Simulation summary

formula, symmetry, case, functional, calculated band gap [eV], observed
MgZnO2, P3m1, -, vdW-DF2, 1.87, "MgZnO2 (alloy, P63mc): band gap 4.5 eV (film)"
(10-10)-oriented wurtzite InP surface, -, 3.6 Å thick, HSE06, 2.52, "InP (P63mc): band gap 1.42 eV (nanostructure, 300 K, photoluminescence)"
(100)-oriented Sn2SSe surface, Pmn2_1, 8.2 Å thick, PBEsol, 0.90, -
La2Bi, I4/mmm, -, AM05, 0.00, -
LuZrPt4, C2/m, -, PBE, 0.00, -
MgGe2O5, P-1, -, r2SCAN, 3.40, -
rhombohedral Sb2Se3, R-3m, "sheet, 1 layer", HSE06, 1.05, bulk Sb2Se3 (Pnma): band gap 1.2 eV (300 K)
cubic AlF3, -, -, r2SCAN, 8.67, AlF3 (R-3c): band gap 11.0 eV (approximate value)
(0001)-oriented β-Si3N4 surface, P6_3/m, 4.4 Å thick, HSE06@PBE, 2.66, bulk Si3N4 (amorphous): band gap 5.0 eV (298 K)
Ga2TeSe, R3m, "sheet, 2 layers", r²SCAN+rVV10, 1.28, "GaTe0.5Se0.5 (alloy, monoclinic, C2/m): band gap 1.8 eV (nanostructure, photoluminescence)"
(100)-oriented AgCu2Sn surface, Pmmn, 8.8 Å thick, PBE, 0.00, -
Sc2In3AlN6, C2/m, "(010) surface, 9.6 Å film", PBEsol, 0.40, -